DFT results

Calculations on ordered WGe0.25Si1.75 (space group No. 6) (-1.6% (001) biaxial strain) with DFT-PBE yield an atomic volume of 13.5 Å³ per atom.
With PET-MAD-S 1.6 (machine-learned potential), we obtain for RbNb2O5 (space group No. 65) (-2.25% (001) biaxial strain) an atomic volume of 12.3 Å³ per atom.
Calculations on Pd2NiZn (space group No. 25) with DFT-PBE yield an atomic volume of 13.8 Å³ per atom.
With DFT (r2SCAN), we obtain for LiPdGa2 (space group No. 221) an atomic volume of 14.6 Å³ per atom. Measurements on LiPdGa2 (Fm-3m) find a volume of 13.87 Å³/atom (diffraction).
Calculations on Li2TaNbO6 (space group No. 146) (uniaxial [0001] strain of +3%) with DFT-PBE yield an atomic volume of 11.0 Å³ per atom.
With DFT-PBE, we obtain for ordered Ga0.5Al0.5P (space group No. 160) (uniaxial [1-100] strain of +3%) an atomic volume of 21.2 Å³ per atom.
With DFT-PBE, we obtain for PdNi3Si4 (space group No. 6) an atomic volume of 13.0 Å³ per atom.
Calculations on ordered Sn0.375Si0.625 (space group No. 160) (+2% (0001) biaxial strain) with PET-OMat-S (machine-learned potential) yield an atomic volume of 26.7 Å³ per atom.
Calculations on ordered Si0.5Ge0.25Sn0.25 (space group No. 160) (uniaxial [11-20] strain of -1.5%) with DFT-PBEsol yield an atomic volume of 24.2 Å³ per atom.
With DFT-PBE, we obtain for ZnTe (space group P6422) (+2.25% biaxial strain in the (0001) plane) an atomic volume of 27.4 Å³ per atom. When unstrained ZnTe (F-43m) is measured, the volume is 28.22 Å³/atom (diffraction).
Calculations on CuCoOS (space group No. 8) with PET-OMat-S (machine-learned potential) yield an atomic volume of 14.7 Å³ per atom.
Calculations on rock-salt HfN with CHGNet 0.3.0 (machine-learned potential) yield an atomic volume of 11.6 Å³ per atom. When HfN (Fm-3m) is measured, the volume is 11.53 Å³/atom (diffraction).